Compound, Symmetry, System, Theory, Remark, top zone-centre optical mode [cm^-1], experimental value
ZrCu₂Na₂O₄, "C2/m, no. 12", -, SevenNet-0 (machine-learned potential), without LO-TO splitting, 725, -
MoBaSe₄, "I4₁/a, no. 88", -, DFT (PBEsol), without LO-TO splitting, 353, -
Ba₄Se₂BrCl₃, "Cm, no. 8", -, DFT (PBEsol), without LO-TO splitting, 178, -
SnPd₂Ca, "P4/mmm, no. 123", -, PET-OMat-S (machine-learned potential), without LO-TO splitting, 212, -
YLa₂Mg, "I4̄m2, no. 119", -, r2SCAN meta-GGA, without LO-TO splitting, 188, -
CrNb₅, "Cmmm, no. 65", pressure: 15 GPa, PET-OMat-S (machine-learned potential), without LO-TO splitting, 277, -
Al₅As₃Se₃, "Pmm2, no. 25", -, DFT (PBEsol), without LO-TO splitting, 415, -
NbLaBa₂O₆, "C2/m, no. 12", "+2% strain along the [100] axis, no transverse cell relaxation", HSE06 hybrid DFT, without LO-TO splitting, 765, -
Ni₂PtPdGeSi, "P4mm, no. 99", "-2.4% strain along the [110] axis, no transverse cell relaxation", MACE-MPA-0 (machine-learned potential), without LO-TO splitting, 404, -
AlAu, "Pm3̄m, no. 221", -, optB88-vdW, without LO-TO splitting, 127, -
TaS2H, R3m, -, optB88-vdW, without LO-TO splitting, 1439, -
ordered Cd₀.₆Hg₀.₄S, "I4̄m2, no. 119", -, PET-OMat-S (machine-learned potential), without LO-TO splitting, 271, -
Bi₄Ga₄CdSe, "R3m, no. 160", -, DFT (PBEsol), without LO-TO splitting, 221, -
BiBaRb, "P6₃/mmc, no. 194", -, MACE-MPA-0 (machine-learned potential), without LO-TO splitting, 89, -
InGa5As6, P31m, +3% uniaxial strain along [11-20], r2SCAN meta-GGA, without LO-TO splitting, 263, -
NbNi4Ga, C2/m, -, DFT (PBEsol), without LO-TO splitting, 305, -
iodine dioxide fluoride, "Cc, no. 9", under biaxial strain of +3% in the (010) plane, r2SCAN+D3(BJ), doubtful: it relaxed to a cell whose proportions differ from the given one's by over 8%; without LO-TO splitting, 892, -
Ti₂SiC, "P4/mmm, no. 123", uniaxial strain ε = +1% along [100], r2SCAN meta-GGA, without LO-TO splitting, 538, -
Rb2BeO2, Ibam, -, SevenNet-0 (machine-learned potential), without LO-TO splitting, 717, -
ZnCdGe₂Sb₄, "I4̄, no. 82", cell parameters taken from CdZnSn₂Sb₄, SevenNet-l3i5 (machine-learned potential), without LO-TO splitting, 163, -
Ru₂LaSiAs, "I4mm, no. 107", pressure: 4 GPa, DFT (PBEsol), without LO-TO splitting, 390, -
CdMgSr₄P₂As₂, "Pm, no. 6", -, SevenNet-l3i5 (machine-learned potential), without LO-TO splitting, 286, -
stannite copper manganese tin selenide, -, +2% biaxial (001) strain at constant perpendicular cell length, r2SCAN meta-GGA, without LO-TO splitting, 211, -
MoSrF₆, "P312, no. 149", -, HSE06 hybrid DFT, without LO-TO splitting, 622, -
niobium monoarsenide, "I4₁md, no. 109", under +1.8% shear between [100] and [001], PET-MAD-S 1.6 (machine-learned potential), without LO-TO splitting, 272, "NbAs (I41md): highest zone-centre phonon 268 cm⁻¹ (at room temperature, by Raman spectroscopy, on a single crystal)"
Cu₄CaP₂, "R3̄m, no. 166", under biaxial strain of +0.5% in the (0001) plane, HSE06 hybrid DFT, without LO-TO splitting, 288, -
ordered Cs₁.₅Rb₀.₅Te, "P4̄m2, no. 115", under biaxial strain of +1.5% in the (001) plane, vdW-DF3-opt1, without LO-TO splitting, 83, -
YGaCO, R-3m, on the lattice of ScGaCO, HSE06 hybrid DFT, without LO-TO splitting, 776, -
SnPbMg₂Te₄, "Pmm2, no. 25", -, r2SCAN meta-GGA, without LO-TO splitting, 192, -
Ca2SiO4, C2/c, -, r2SCAN meta-GGA, without LO-TO splitting, 958, -
TlInSe₂, "R3m, no. 160", -, DFT (PBEsol), without LO-TO splitting, 160, -
MgK₂H₃F, "Immm, no. 71", -, r2SCAN meta-GGA, without LO-TO splitting, 1225, -